First-principles data

InAl5P2As4 [P3m1, #156], at 0.5 GPa by MS1 → volume per atom 23.0 A^3/atom
WMoRu5Ag [Amm2, #38], +2.4% biaxial strain in the (001) plane by DFT (PBEsol) → volume per atom 14.5 A^3/atom
GeHfO3 [P4mm, #99] by LAK → volume per atom 14.0 A^3/atom
Be3HgZn3S7 [R3m, #160] by DFT (PBEsol) → volume per atom 17.8 A^3/atom
Sn2TiGe3Se12 [P1] by r2SCAN meta-GGA → volume per atom 29.5 A^3/atom
ordered Ta0.625Nb0.375 [P4/mmm, #123], +1.5% biaxial strain in the (001) plane by r2SCAN meta-GGA → volume per atom 18.3 A^3/atom
Sc2GeO4 [R-3m, #166], at 1.5 GPa by PET-MAD-S 1.6 (machine-learned potential) → volume per atom 12.6 A^3/atom
wurtzite indium(III) phosphide [P63mc, #186] by DFT (PBEsol) → volume per atom 25.3 A^3/atom; vs observed: InP (F-43m): volume = 25.03 Å³/atom (diffraction)
Bi8Te3 [R-3m, #166], at 4 GPa by DFT (PBEsol) → volume per atom 31.5 A^3/atom
fcc iron [Fm-3m, #225], -1.5% uniaxial strain along [110] by r2SCAN meta-GGA → volume per atom 12.2 A^3/atom; vs observed: unstrained Fe (Fm-3m): volume = 11.89 Å³/atom (diffraction)
Tl5AgO2Te [P4/mmm, #123] by GAM → volume per atom 33.4 A^3/atom
C10H6N4O4 [Fmmm, #69], at 1 GPa by r²SCAN+D3(BJ)-ATM → volume per atom 9.0 A^3/atom; vs observed: C10H6N4O4 (Fmmm) at ambient pressure: volume = 9.86 Å³/atom (293 K, diffraction)
Ag2HgGeSe2Te2 [Fmm2] by DFT (PBEsol) → volume per atom 28.5 A^3/atom
In2CaF4 [I4/mmm] by rev-vdW-DF2 → volume per atom 17.4 A^3/atom
ordered MgSe0.5S0.5 [P-4m2, #115], -3% uniaxial strain along [100] by DFT-LDA → volume per atom 23.7 A^3/atom
In4Ga2AlAs7 [C2, #5], -0.8% biaxial strain in the (001) plane by DFT (PBEsol) → volume per atom 25.5 A^3/atom